Calculated properties

compound & space group & system & experiment & method & remark & top optical phonon [cm-1] \\
\hline
L10 AuAg & - & (100) in-plane biaxial strain of -0.5% & - & EAM (force field) & without LO-TO splitting & 159 \\
rock-salt InN & Fm-3m & - & InN (F-43m): highest zone-centre phonon = 457 cm⁻¹ (film, Raman scattering) & SevenNet-l3i5 (machine-learned potential) & without LO-TO splitting & 263 \\
ordered W0.5Mo0.5S2 & P-6m2, hexagonal & (0001) in-plane biaxial strain of +1.5% & - & PBE+D3(BJ) & without LO-TO splitting & 460 \\
HfTa2C3 & Immm, orthorhombic & - & - & DFT (LDA) & without LO-TO splitting & 663 \\